DFT results

Q: What does DFT (PBE) give for SnBaSO6 in F-43m, no. 216?
A: The incompressibility is 118 GPa.

Task: estimate the SevenNet-0 (machine-learned potential) result for NiAl3 in Pm-3m, no. 221.
Answer: incompressibility 104 GPa

Task: estimate the DFT (PBEsol) result for ordered Sc0.5In0.5N in P4/mmm, no. 123.
Answer: incompressibility 194 GPa

Q: What does PBE+D3(BJ) give for In2TeSe in R3m?
A: The incompressibility is 25 GPa.

Q: What does PBE+D3(BJ) give for RuSe2 in Pa-3?
A: The incompressibility is 153 GPa.

Q: What does PET-OMAD-S (machine-learned potential) give for In3Au2Pd in Cmmm, no. 65 (remark: doubtful: it relaxed to a cell whose proportions differ from the given one's by over 8%)?
A: The incompressibility is 72 GPa.

Q: What does PET-MAD-S 1.6 (machine-learned potential) give for InSrRbP2 in P-4m2, no. 115?
A: The incompressibility is 20 GPa.

Q: What does PET-OMat-S (machine-learned potential) give for B2 MgAu in Pm-3m?
A: The incompressibility is 81 GPa.

Q: What does MACE-MPA-0 (machine-learned potential) give for PbInO2 in P4/mmm, no. 123?
A: The incompressibility is 69 GPa.

Task: estimate the GFN1-xTB (tight binding) result for ordered Si0.5Ge0.5 in R-3m, no. 166.
Answer: incompressibility 77 GPa

As measured, Te (P3121) has a bulk modulus of 19.4 GPa (trigonal chain structure, high-pressure x-ray diffraction).
Task: estimate the MACE-MPA-0 (machine-learned potential) result for trigonal Te (remark: doubtful: it relaxed to a cell whose proportions differ from the given one's by over 8%).
Answer: incompressibility 42 GPa

Task: estimate the SevenNet-l3i5+D3(BJ) (machine-learned potential) result for ScSbSe2Te in R3m.
Answer: incompressibility 37 GPa

Task: estimate the PET-MAD-S 1.6 (machine-learned potential) result for In4GaP3Sb2 in R3m.
Answer: incompressibility 54 GPa

Task: estimate the MACE-MPA-0 (machine-learned potential) result for In3Na in Pm-3m, no. 221.
Answer: incompressibility 26 GPa

Q: What does PET-OMat-S (machine-learned potential) give for ordered AlP0.5Sb0.5 in R3m, no. 160?
A: The incompressibility is 59 GPa.

Task: estimate the DFT (PBEsol) result for cubic FeVSb (in the NbFeSb lattice).
Answer: incompressibility 118 GPa

Q: What does MACE-MPA-0 (machine-learned potential) give for Ru2Ta2CN3 in C2/m, no. 12 (remark: doubtful: it relaxed to a cell whose proportions differ from the given one's by over 8%)?
A: The incompressibility is 240 GPa.

Q: What does DFT (PBEsol) give for cubic antiperovskite Ca3GeO in Pm-3m?
A: The incompressibility is 63 GPa.

Task: estimate the SevenNet-l3i5 (machine-learned potential) result for PbSrF4 in R-3m, no. 166.
Answer: incompressibility 66 GPa

Task: estimate the r2SCAN+D4+SOC result for HLuO2 in Pmn21.
Answer: incompressibility 121 GPa

Q: What does PET-OMat-S (machine-learned potential) give for Ni4Pd3Ge4Si in I4mm, no. 107?
A: The incompressibility is 143 GPa.

Q: What does SevenNet-0 (machine-learned potential) give for Cd2SeTe in P-4m2?
A: The incompressibility is 36 GPa.

Experimentally, Se (phase not stated) has a bulk modulus of 9.1 GPa (298 K, isothermal).
Task: estimate the DFT-LDA result for Se in Pm-3m, no. 221.
Answer: incompressibility 88 GPa

Task: estimate the r2SCAN meta-GGA result for L12 AgPt3 in Pm-3m, no. 221.
Answer: incompressibility 222 GPa

Q: What does PET-OMAD-S (machine-learned potential) give for ordered Nb0.5Ta0.5C in R3m, no. 160?
A: The incompressibility is 220 GPa.

Q: What does PET-OMat-S (machine-learned potential) give for Al7Cu3Co2Ru2 in P4mm, no. 99?
A: The incompressibility is 149 GPa.

Task: estimate the DFT (PBE) result for CdAg in Pm-3m, no. 221.
Answer: incompressibility 75 GPa

Q: What does DFT-LDA give for Sb2AlP3 in P-3m1, no. 164?
A: The incompressibility is 91 GPa.

Q: What does MACE-MPA-0 (machine-learned potential) give for Hg8S7Se in P3m1?
A: The incompressibility is 47 GPa.

Experimentally, Ag (Fm-3m) has a bulk modulus of 100 GPa (fcc, commercial purity).
Q: What does DFT (PBEsol) give for Ag?
A: The incompressibility is 120 GPa.

Q: What does DFT (PBE) give for L12 Pb3La in Pm-3m, no. 221?
A: The incompressibility is 47 GPa.

Task: estimate the Stillinger-Weber (force field) result for ordered ZnS0.5Se0.375Te0.125 in P3m1, no. 156.
Answer: incompressibility 91 GPa